Calculated properties

With r²SCAN+rVV10, we obtain for a (100)-oriented surface of SnTe₃ in C2/m a work function of 4.82 eV.

With r²SCAN+D4, we obtain for SbAs₇S₆ in Pm a bulk modulus of 10 GPa.

Calculations on FeMnSb in F4̄3m with r²SCAN yield a volume of 18.1 Å³/atom.

With r²SCAN+U, we obtain for MnLi₂O₂ in Ibca a largest atomic moment of 3.87 μB, a magnetisation of 0.00 T and a lead of parallel spins over the best other order of -173 meV per magnetic atom.

Calculations on a (110)-oriented surface of FeSb₈B₇F₆₄ in Pm with r²SCAN+rVV10 (remark: perhaps lowered by a distortion) yield a surface energy of 0.11 J/m2.

With r²SCAN+rVV10, we obtain for BaY2Sc2Ru2Sn in Cmcm a volume of 25.4 Å³/atom.

Calculations on ScMgCu₂Sr₂Ba₂O₅TeSeF in Pmma with HSE06+D3 yield a volume of 16.5 Å³/atom.

Calculations on OsTl₂O₅ in Pnma with r²SCAN yield an energy of formation of -0.97 eV/atom.

With r²SCAN, we obtain for Al₃ZnCu₂PdRh in P4mm a shear modulus of 58 GPa and a Young's modulus of 155 GPa.

With GW (G₀W₀@r²SCAN), we obtain for Na5AlO4 in Pmmn a calculated band gap of 5.49 eV.

Calculations on a (001)-oriented surface of W₅Nb₈Sn₄O₃₉ in P4 with r²SCAN yield a surface energy of 0.66 J/m2.

With r²SCAN+rVV10, we obtain for AlLa₃Br₃ in Pm3̄m a calculated band gap of 0.00 eV.

Calculations on a (011)-oriented surface of In₂Tl₂PtPd₃Ba₂ in Pm with r²SCAN yield a surface energy of 0.77 J/m2.

With r²SCAN+rVV10, we obtain for the (111) surface of RhCuAl2 in Fm-3m a surface energy of 1.82 J/m2.

Calculations on Sb₂TeO₁₄S₂ in R3̄ with r²SCAN yield a bulk modulus of 34 GPa.

Calculations on FeCoN in P4mm with r²SCAN yield a shear modulus of 93 GPa and a Young's modulus of 238 GPa.

Calculations on UGeTe₄ in Cmc2₁ with HSE06+D3 yield an energy of formation of -0.59 eV/atom.

Calculations on B₂S₃ (boron sulfide) in R3̄ with optB86b-vdW yield a barrier to sliding of 1.64 meV/Å².

Calculations on M-Nb2O5 in I4/mmm with r²SCAN yield a mean surface energy of the equilibrium shape of 0.62 J/m², a share of the equilibrium shape on its main form of face of 78 %, a flatness of the equilibrium shape of 1, an elongation of the equilibrium shape of 1.87, a sphericity of the equilibrium shape of 0.79 and a formation energy of a 5 nm particle of -2.791 eV per atom.

In experiments on Ni2Mg (P63/mmc), the volume is 13.29 Å³/atom (diffraction). Calculations on Ni₂Mg in Fd3̄m with r²SCAN yield a volume of 12.8 Å³/atom.

With GGA-PBEsol, we obtain for Zr₅N₆ in R3̄m an energy of formation of -1.66 eV/atom.

With HSE06+D3, we obtain for Cd(OH)F (cadmium hydroxyfluoride) in P3̄m1 a volume of 11.6 Å³/atom.

With r²SCAN+U, we obtain for CoNiSiO₄ in Imma a bulk modulus of 218 GPa.

Calculations on substitutional F on the O site (FO) in NdAsO₄ (neodymium arsenate) in P2₁/c with the study of a defect in HSE06 (on r²SCAN's structures) (remark: 4f levels left out) yield a dopant donor level below the conduction-band bottom, by HSE06 of 2.37 eV, a defect's acceptor level by HSE06, above the valence-band top of 3.87 eV and a defect's deepest level by HSE06, from the nearer band edge of 2.37 eV.

Calculations on a (102)-oriented surface of GaRu₂P in P2₁ with r²SCAN+rVV10 yield a surface energy of 2.05 J/m2.

With r²SCAN, we obtain for SnAuO₄ in Cmmm a calculated band gap of 0.00 eV.

Calculations on Mg₃Si₂Se₆ in P3̄1c with r²SCAN+rVV10 yield a bulk modulus of 47 GPa.

With r²SCAN+D4, we obtain for ScBr₂ in P3̄m1 a volume of 26.6 Å³/atom.

With r²SCAN, we obtain for a (310)-oriented surface of In₄Pt₂Sc₅ in Pbam a surface energy of 1.31 J/m2.

Calculations on Mo3Ge5 in P-4n2 with r²SCAN yield a mean energy of a set of vacancies of 1.75 eV.

Calculations on TiPd5In4 in Cmmm with r²SCAN yield a bulk modulus of 135 GPa.

With r²SCAN, we obtain for a (131)-oriented surface of MgPbCaTe₃ in C2/m an ionization energy of 4.90 eV.